First-principles data

* anatase hafnia: SevenNet-0 (machine-learned potential) K_0 174 GPa [experimental value: HfO2 (PbCl2 type, Pnma): bulk modulus 340 GPa]
* AlGaP2 in P-4m2, -1.5% [100] uniaxial strain: WC V/N 20.2 Å³/atom
* C3HfTa2 in P-3m1: SevenNet-0 (machine-learned potential) V/N 11.6 Å³/atom
* CGeNb2 in R-3m, in the unit cell of Nb2CSi: r²SCAN DOS near E_F (about ±0.2 eV) 0.527 states/eV per atom, mean Fermi speed 5.026 10⁵ m/s
* K2TaNbO6 in P4/mmm: GGA-PBEsol (remark: without LO-TO splitting) top zone-centre optical mode 833 cm-1
* Ba2CoO6Ta in P4/mmm: LDA DOS near E_F (about ±0.2 eV) 0.382 states/eV per atom, spin polarization near the Fermi level -61.48 %, largest atomic spin magnetic moment 1.894 Bohr magnetons
* HfN2V in P3m1: MACE-MPA-0 (machine-learned potential) formation energy from the elements -1.41 eV atom⁻¹
* Cs2S5Sb2SeZn2 in Cm: PET-MAD-S 1.6 (machine-learned potential) formation energy from the elements -0.88 eV atom⁻¹
* Mn (manganese metal) in Fm-3m, 4 GPa: rSCAN (remark: doubtful) DOS near E_F (about ±0.2 eV) 1.367 states/eV per atom, mean Fermi speed 4.182 10⁵ m/s
* rhombohedral AgBiSe2 in R-3m: LDA lowest ω_opt(Γ) (< 0 if imaginary) 74.05 cm-1
* AlIn2N5Sc2 in Cm: GGA-PBEsol Debye temperature from elastic constants 650.4 K
* delafossite CuO2Y in R-3m: GGA-PBE computed smallest direct gap 2.702 eV
* CuBr (cuprous bromide) in P63mc: WC computed band gap 0.44 eV [experimental value: CuBr (F-43m): band gap 3.0 eV (approximate)]
* MnPS3 in C2/m, +3% biaxial strain in the (001) plane: rSCAN computed smallest direct gap 2.078 eV [experimental value: unstrained MnPS3 (C2/m): band gap 3.0 eV]
* BaO2STi in Pmm2, (010) in-plane biaxial strain of -2.4%, no out-of-plane cell relaxation: GGA-PBE computed smallest direct gap 1.470 eV
* PdZnAl4 in I422, +1.2% biaxial strain in the (100) plane: GGA-PBE lattice parameter c 5.081 angstrom, density ρ 4.717 g/cm^3, mean nearest-neighbour (NN) spacing 2.628 angstrom, shortest Pd–neighbor distance in the first coordination shell 2.541 angstrom, largest Pd–ligand distance in the first coordination shell 2.682 angstrom, strain component in the direction normal to (100) -1.541 %